Computed values

Y₂Sc₂Ga₂O in I4/mmm
functional: r2SCAN
shear modulus: 64 GPa
E: 154 GPa

YNiSn in Pnma
functional: r2SCAN+rVV10
atomic volume: 20.0 Å³/atom
measured: volume 20.23 Å³/atom (diffraction)

BiCd₄O(BO₃)₃ in Cm
functional: HSE06
calculated VBM–CBM gap: 3.59 eV

LuAgSn in P6̄2m
functional: r2SCAN
magnetization M: 0.00 μB/atom

YCo₃ in Cmcm
functional: r2SCAN
largest site-resolved magnetic moment: 1.87 μB
magnetization: 0.83 T
magnitude of the spin polarization at the Fermi level: 36 %
measured: YCo3 (R-3m): ordered moment 0.4 μB (single crystal, for Co, polarised neutron diffraction); YCo3 (phase not stated): saturation moment per atom 0.38 μB (4.2 K, crystalline compound)

Ti₂CoNi₅ in Cmcm
functional: r2SCAN
average energy of a set of vacancies: 1.83 eV

ordered Ga₀.₅Al₀.₅Sb in I4̄2d
functional: r2SCAN+rVV10
atomic volume: 28.8 Å³/atom

Sc₂MgN in P6₃/mmc, spin-restricted
functional: r2SCAN
crystal density: 2.98 g/cm3
atomization energy per atom: 4.70 eV/atom
DOS at the Fermi level: 1.064 per eV per atom

TlCaBr3 in Pnma
functional: a hybrid's calculation of manganese's light (HSE06 ΔSCF on r2SCAN+U's structure, scaled to measurement)
photon energy of Mn(II) emission: 2.167 eV

bixbyite In₂O₃, In self-interstitial
functional: r2SCAN, against HSE06's band edges
min(E_T − E_V, E_C − E_T) for the deepest defect level: 0.11 eV

Ga₃SiCN₃ in Pm, Ni dopant on a Ga site
functional: r2SCAN, against HSE06's band edges
E_C − E_D: 3.38 eV
acceptor charge transition level referenced to the VBM: 1.81 eV
min(E_T − E_V, E_C − E_T) for the deepest defect level: 1.81 eV

Bi₂CdO₄ in P1̄
functional: r2SCAN
crystal density: 7.95 g/cm3
signed distance to the hull of all other phases (positive above): 54 meV per atom
atomization energy per atom: 3.66 eV/atom

Heusler Co₂NbAl in Fm3̄m
functional: r2SCAN
shear modulus: 111 GPa
E: 282 GPa

Cs₂Te₃ in Cmc2₁
functional: r2SCAN+rVV10
bulk modulus: 14 GPa

In₈ZrSi₇O₂₈ in Cm
functional: r2SCAN
Debye velocity v_D: 3.84 km s⁻¹
maximum sound velocity over all directions: 7.56 km s⁻¹
min. single-crystal sound speed (all directions): 2.87 km s⁻¹
longitudinal acoustic impedance of the polycrystalline aggregate: 34.4 MRayl
Cahill's glass limit of the phonon thermal conductivity at room temperature: 1.17 W/(m·K)

DyCuPb in P6₃mc
functional: r2SCAN
crystal density: 10.81 g/cm3
signed distance to the hull of all other phases (positive above): 26 meV per atom
DOS at the Fermi level: 0.12 per eV per atom